DFT results

formula; space group; case; observed; functional; remark; result
In2Al2As2SbP; Pm; -; -; PBE; -; energy of formation -0.3 eV/atom
ordered Si0.5Ge0.25Sn0.25; P3m1; neutral H_i, 32-atom cell; -; TPSS; -; density of states within about 0.4 eV of the Fermi level 0.128 states/eV per atom
C15b HfNi5; -; Pd_Ni (16-fold site), 1 in 20; -; PBEsol; doubtful; density of states within about 0.4 eV of the Fermi level 1.046 states/eV per atom
arsenopyrite iron sulfarsenide; -; -; band gap 0.78 eV; GW (G0W0@PBE); -; calculated band gap 1.0 eV
TiMoN2; P-3m1; neutral Ti_Mo, 36-atom cell; -; PBEsol; -; density of states within about 0.4 eV of the Fermi level 0.400 states/eV per atom
copper gallium disulfide (11-20) surface; P3m1; 3.8 Å film; -; PBE; -; ionization energy 5.5 eV
titanium orthosilicate; P2; neutral Vac_Ti (site 2 of 2), 36-atom cell; -; PBE; -; "mean outward shift of the defect site's first shell of neighbours -0.121 Å; largest shift of a host atom 0.441 Å"
GaN; -; (10-10) film, about 14 Å thick; -; HSE06@PBE; -; calculated band gap 2.9 eV
HfTaNbC3; P3m1; neutral C interstitial, 24-atom cell; -; LDA; -; density of states within about 0.4 eV of the Fermi level 0.275 states/eV per atom
NbWSe4; P-6m2; In_W, 1 in 4; -; r2SCAN; doubtful: it includes the strain energy of another functional's geometry; substitution energy 3.4 eV
antimony(III) selenide; Pnma; 2D form, 1 layer; Sb2Se3 (orthorhombic, Pbnm setting, Pnma): ionisation energy 5.13 eV ((100) face, XPS valence band edge and secondary electron cut-off); PBE+D3; -; ionization energy 5.2 eV
C15 CaPd2; Fd-3m; neutral Vac_Ca, 24-atom cell, Pd-rich; -; PBEsol; -; defect formation energy 0.3 eV
TiAl2 (0 0 1) surface; I4_1/amd; 6.1 Å film; -; vdW-DF-cx; -; work function 4.0 eV
η-AuSn4; Ccce; -; -; revPBE; -; density of states within about 0.2 eV of the Fermi level 0.471 states/eV per atom
ordered LiBr0.25Cl0.75; Pm-3m; -; -; PBEsol; -; volume 17 Å³/atom
MgCNi3; Pm-3m; -; -; r2SCAN; doubtful; "density of states within about 0.4 eV of the Fermi level 0.639 states/eV per atom; spin polarisation near the Fermi level -14.94 %"
ordered Cd0.5Zn0.5O; R3m; P_O (next to 1 Cd and 3 Zn), 7.14% P; -; PBE; -; "lattice constant a 3.493 Å; lattice constant c 17.18 Å; mean distance from the doped site to its 4 nearest neighbours 2.400 Å; change in volume per atom 3.550 %"
TiTa2NbC4; R3m; neutral Ti vacancy, 32-atom cell, from the pure elements; -; PET-MAD-S 1.6 (machine-learned potential); -; defect formation energy 6.4 eV
CdSb2 (1 0 0) surface; Pna2_1; 11.3 Å film; -; r2SCAN; -; "mean distance to the nearest neighbour 2.806 Å; distance between the film's outermost nuclei 9.247 Å; shortest distance between two atoms 2.797 Å"
ordered In0.5Ga0.5N; -; thin (11-20)-oriented layer, about 8 Å thick (on the ordered crystal's own axes); -; PBE0@PBE; -; calculated smallest direct gap 2.374 eV
Ru2Pt; C2/m; (110) surface, 5.2 Å film; -; PBEsol; -; "mean distance to the nearest neighbour 2.511 Å; distance between the film's outermost nuclei 3.946 Å; shortest distance between two atoms 2.436 Å"
RuGe (1 1 0) surface; Pm-3m; 12.7 Å film; -; PBEsol; -; surface energy 1.6 J/m2
AgCu4Al5; Cm; (010) surface, 6.1 Å film; -; PBEsol; -; density of states within about 0.2 eV of the Fermi level 0.319 states/eV per atom
ordered Hf0.5Ti0.5O2 (0 1 0) surface; P2_1/m; 3.6 Å film; -; PBE; -; electron affinity 4.1 eV